Within PET-MAD-S 1.6 (machine-learned potential), orthorhombic ordered GaP$_{0.25}$As$_{0.75}$ [Amm2] is found to have an elastic Debye temperature of 341.5 K.
Within PBE+D3(BJ), GeSSe [P-3m1] is found to have a bulk modulus of 39 GPa.
Within DFT (LDA), Pb2SeTe [P4mm] (+0.5% uniaxial strain along [001]) is found to have an energy relative to the unstrained cell of 0.197 meV/atom and a uniaxial stress, positive in tension of 0.413 GPa.
Within DFT-PBE, hexagonal Sc$_{2}$MnSiN$_{4}$ [P-6m2] (remark: doubtful: it includes the strain energy of another functional's geometry) is found to have an energy of formation of -0.75 eV/atom.
Within DFT-PBEsol, trigonal TiO$_{2}$ (titanium dioxide) [P3$_{2}$21] (at the lattice parameters of SnO$_{2}$) (remark: without LO-TO splitting) is found to have a top optical phonon of 935 cm-1. Experiment gives unstrained TiO2 (rutile, P42/mnm) a highest zone-centre phonon of 826 cm⁻¹ (B2g, highest Raman-active mode).
Within DFT-PBEsol, orthorhombic lead chloride is found to have a theoretical smallest direct gap of 3.833 eV. Measurements on it find a band gap of 4.86 eV (probably a direct gap, at an unstated temperature, from optical spectra, on microcrystals embedded in NaCl).
trigonal ordered Cd$_{0.25}$Hg$_{0.25}$Zn$_{0.5}$S [P3m1] (external pressure of 8 GPa) was studied in DFT-PBE, where its theoretical band gap equals 0.87 eV.
Within DFT-PBEsol, tetragonal W$_{2}$Ga$_{3}$ [P4/m] is found to have a density of 12.74 g/cm³, a mean distance to the nearest neighbour of 2.555 Å, a lattice constant a of 6.465 Å, a lattice constant c of 3.598 Å and a mean distance from the W site to its 12 nearest neighbours of 2.802 Å.
A sheet of ReMoS2Se2 (+1.5% biaxial strain in its plane) was studied in DFT (LDA), where its density of states within about 0.2 eV of the Fermi level equals 0.577 states/eV per atom.
Within DFT-PBE, tetragonal W$_{2}$Al [P4$_{2}$/mnm] (+1% biaxial strain parallel to (110)) is found to have a density of states within about 0.4 eV of the Fermi level of 0.543 states/eV per atom, an energy relative to the unstrained cell of 4.252 meV/atom and a mean in-plane stress, positive in tension of 4.342 GPa.
Within WC, monoclinic ordered Ga$_{0.5}$Al$_{1.5}$O$_{3}$ [Cm] (+1% strain applied along the [100] axis) is found to have a hole mass (harmonic mean over directions) of 4.195 m_e.
An ultrathin sheet of GeSb$_{2}$Te$_{4}$ (GST124) was studied in DFT-PBE (remark: doubtful), where its ionization energy equals 5.13 eV.
hexagonal PtAu [P-6m2] (+2.25% biaxial strain parallel to (0001)) was studied in DFT-PBEsol, where its lattice constant a equals 2.846 Å, its lattice constant c equals 4.661 Å, its density equals 19.92 g/cm³, its mean distance to the nearest neighbour equals 2.846 Å, its shortest distance from Au to its first shell of neighbours equals 2.846 Å and its longest distance from Au to its first shell of neighbours equals 2.851 Å.
Within DFT-PBEsol, hexagonal MoTiN$_{2}$ [P-6m2] (at the lattice parameters of ZrTiN$_{2}$) is found to have a density of states within about 0.2 eV of the Fermi level of 0.713 states/eV per atom and a mean Fermi velocity of 3.023 10⁵ m/s.
Within HSE06@PBE, orthorhombic PbGeSiN$_{4}$ [I2$_{1}$2$_{1}$2$_{1}$] is found to have a theoretical band gap of 1.72 eV.
Within revPBE, orthorhombic Cu$_{2}$O (cuprous oxide) [Cmcm] (remark: doubtful: it includes the strain energy of another functional's geometry) is found to have an energy of formation of -0.24 eV/atom. Measurements on Cu2O (Pn-3m) find a formation enthalpy of -40 kcal/mol.
An ultrathin sheet of C (carbon) (uniaxially strained in-plane by +1.2%, normal to a shortest lattice vector) was studied in DFT-PBEsol, where its energy relative to the unstrained cell equals 3.922 meV/atom and its uniaxial stress, positive in tension equals 4.030 N/m.
Li4InVO6 [Cm] was studied in PET-OMat-S (machine-learned potential), where its volume equals 12.1 Å³/atom.
Within DFT-PBEsol, B2 HgMn (+1% strain applied along the [001] axis) is found to have a volume of 16.9 Å³/atom. In the lab, unstrained HgMn (Pm-3m) shows a volume of 18.21 Å³/atom (diffraction).
Within DFT-PBE, zinc-blende ZnS (remark: without LO-TO splitting) is found to have a top optical phonon of 263 cm-1. Experimentally, it has a highest zone-centre phonon of 277 cm⁻¹ (Raman scattering at room temperature).
AgCuN [Cmce] was studied in PET-OMAD-S (machine-learned potential) (remark: doubtful: it relaxed to a cell whose proportions differ from the given one's by over 8%), where its energy of formation equals 0.62 eV/atom.
Within DFT (LDA), Al4Te2SeS [P3m1] (on the lattice of Ga4Te2SeS) is found to have a theoretical band gap of 0.56 eV.
tetragonal Ga$_{3}$N$_{2}$As [I-4m2] (-1.5% biaxial strain parallel to (100)) was studied in DFT-PBE, where its lattice constant c equals 14.53 Å, its density equals 5.819 g/cm³, its mean distance to the nearest neighbour equals 2.079 Å, its shortest distance from Ga to its first shell of neighbours equals 2.003 Å, its longest distance from Ga to its first shell of neighbours equals 2.049 Å and its strain normal to the (100) plane equals 1.178 %.
orthorhombic Li$_{2}$Cu$_{2}$NCl [Immm] was studied in DFT-r2SCAN, where its hole mass (harmonic mean over directions) equals 1.525 m_e.
spinel magnesium thioaluminate (+1% biaxial strain parallel to (001), zero out-of-plane strain) was studied in DFT-HSE06, where its theoretical smallest direct gap equals 3.494 eV. When unstrained MgAl2S4 (Pnma) is measured, the band gap is 4.14 eV (single crystal, 300 K, optical energy gap).
Within DFT-r2SCAN, monoclinic Ti$_{3}$Se$_{4}$ [C2/m] ([001], [010] shear strain component = +1.5%) is found to have a mean distance to the nearest neighbour of 2.584 Å, a shortest distance from Ti to its first shell of neighbours of 2.544 Å and a longest distance from Ti to its first shell of neighbours of 2.734 Å.
Within DFT-PBEsol, hexagonal Sc$_{2}$TaBiN$_{4}$ [P-6m2] is found to have a theoretical band gap of 0.00 eV.
cubic CsPbBr3 [Pm-3m] (+1.5% biaxial strain in the (001) plane) was studied in AM05, where its volume equals 43.3 Å³/atom. In the lab, unstrained CsPbBr3 (Pm-3m) shows a volume of 40.45 Å³/atom (diffraction).
orthorhombic Na$_{9}$Sn$_{4}$ [Cmcm] ([010], [001] shear strain component = +3%) was studied in DFT-PBE, where its density of states within about 0.4 eV of the Fermi level equals 0.285 states/eV per atom, its energy relative to the unstrained cell equals 0.549 meV/atom and its shear stress equals 0.209 GPa.
hexagonal MnS (manganese sulfide) [P6$_{3}$/mmc] (-1.2% strain applied along the [0001] axis) was studied in DFT-PBE, where its volume equals 16.0 Å³/atom. When unstrained MnS (F-43m) is measured, the volume is 21.95 Å³/atom (diffraction).
Within PET-OMat-S (machine-learned potential), trigonal Ni$_{5}$Te$_{8}$ [P-3m1] (remark: without LO-TO splitting) is found to have a top optical phonon of 218 cm-1.
Within DFT-PBEsol, Al3FeCo2Ni2 [I4mm] (+1.6% uniaxial strain along [100]) is found to have a net moment of 0.62 μB/atom.